Simulation summary

1. antifluorite sodium oxide: PET-OMat (a learned potential that was trained on PBE), at its own relaxed structure and not DFT's atomic volume 15 A^3/atom; vs measured: volume 14.25 Å³/atom (diffraction)
2. Na$_2$CdGe$_2$S$_6$ (space group Cc): BLYP (remark: it relaxed far from the starting structure) atomic volume 28 A^3/atom; vs measured: volume 23.99 Å³/atom (296 K, diffraction)